GaAgSi [F-43m, no. 216] by RPBE => average volume per atom 19.6 Å³ per atom
ScInO3 [P3m1, no. 156] by HSE06 => calculated band gap 3.65 eV
TiSiC2 [P63mc] by PET-MAD-S 1.6 (machine-learned potential) => average volume per atom 11.7 Å³ per atom
B1 PbTe by PBE0 => calculated band gap 1.72 eV; vs lab value: band gap 0.31 eV (cubic, 298 K)
Nb2Ta2AsP3 [Cm, no. 8], (010) in-plane biaxial strain of +2.4% by PBEsol => cell parameter a 12.12 angstrom, unit-cell edge length b 3.273 angstrom, unit-cell edge length c 6.870 angstrom, calculated density 9.090 g cm⁻³, mean nearest-neighbour (NN) spacing 2.542 angstrom, shortest Nb–neighbor distance in the first coordination shell 2.540 angstrom
Ge3Si [P-3m1, no. 164], uniaxial strain ∥ [0001]: -0.8% by PET-OMAD-S (machine-learned potential) (remark: without LO-TO splitting) => highest phonon wavenumber at q = 0 (without LO–TO splitting) 389 cm⁻¹
WSeTe, sheet by PBE => cell parameter a 3.361 angstrom, unit-cell edge length b 6.285 angstrom, mean nearest-neighbour (NN) spacing 2.635 angstrom, thickness between the outermost atoms 3.774 angstrom, shortest Te–neighbor distance in the first coordination shell 2.852 angstrom, maximum distance from Te to its first-shell neighbors 2.855 angstrom
NiMnP2S6 [C2, no. 5] by rev-vdW-DF2 => cell parameter a 5.883 angstrom, unit-cell edge length b 10.20 angstrom, unit-cell edge length c 6.614 angstrom, calculated density 3.220 g cm⁻³, mean nearest-neighbour (NN) spacing 2.135 angstrom, conventional unit cell angle β 107.0 degrees
Ni7Ru2Fe2Mn [Pmmm, no. 47] by SCAN => calculated band gap 0.00 eV
Zn5CdSb4 [P-42m, no. 111] by PBEsol => calculated density 6.073 g cm⁻³, mean nearest-neighbour (NN) spacing 2.706 angstrom, cell parameter a 6.394 angstrom, unit-cell edge length c 6.196 angstrom, mean Sb-site bond distance (CN = 6) 2.742 angstrom
PdRuMn6 [P-6m2, no. 187] by MACE-MPA-0 (machine-learned potential) => E_form 0.01 eV atom⁻¹
Sc2CO [R3m] by PBE => E_form -1.57 eV atom⁻¹
MnMgS2 [Cm, no. 8] by PBE (remark: not the ground state) => E_form -0.85 eV atom⁻¹
α-Si3N4, uniaxial strain ∥ [0001]: -1% by PW91 => m_e* 0.68 m_e; vs lab value: Si3N4 (amorphous): electron mass 0.5 m_e (film, approximate value)
CdZn2Te3 [P3m1], +2% uniaxial strain along [1-100], other dimensions held by LDA => m_e* 0.07 m_e
Sc2GeHfO6 [R-3, no. 148], at 3 GPa by HSE06 => calculated minimum direct energy gap 3.941 eV
Ti2SiGe [Pmma, no. 51] by r2SCAN => cell parameter a 6.379 angstrom, unit-cell edge length b 3.560 angstrom, unit-cell edge length c 6.167 angstrom, calculated density 4.658 g cm⁻³, mean nearest-neighbour (NN) spacing 2.601 angstrom, shortest Ge–neighbor distance in the first coordination shell 2.601 angstrom
InOBr [Fddd, no. 70] by r2SCAN+D3(BJ)-ATM => average volume per atom 17.8 Å³ per atom
Sn2CuAu [P-3m1, no. 164], (0001) in-plane biaxial strain of +3% by RPBE => density of states within about 0.4 eV of the Fermi energy 0.386 states/eV per atom, E(ε) − E(0) 14.57 meV per atom, average in-plane stress (tensile positive) 3.256 GPa
NiFe2NO [I4mm, no. 107], under biaxial strain of -2.4% in the (100) plane, other dimensions fixed by PBE => mean nearest-neighbour (NN) spacing 1.906 angstrom, shortest Fe–neighbor distance in the first coordination shell 1.957 angstrom, maximum distance from Fe to its first-shell neighbors 2.063 angstrom
GaIn3S4, two-dimensional crystal, +1% in-plane biaxial strain by PBE (remark: doubtful) => E_vac − E_VBM 6.35 eV
InSc4YN6 [Cm, no. 8] by r2SCAN+rVV10 => average volume per atom 12.2 Å³ per atom
wurtzite CdS [P6_3mc, no. 186], uniaxial strain ∥ [11-20]: +2% by PBEsol => average volume per atom 24.7 Å³ per atom; vs lab value: unstrained CdS (P63mc): volume 25.12 Å³/atom (diffraction)
In5AlP6 [Cm], +1.5% uniaxial strain along [001] by r2SCAN+D3(BJ) => orientationally averaged effective hole mass (harmonic average) 0.214 m_e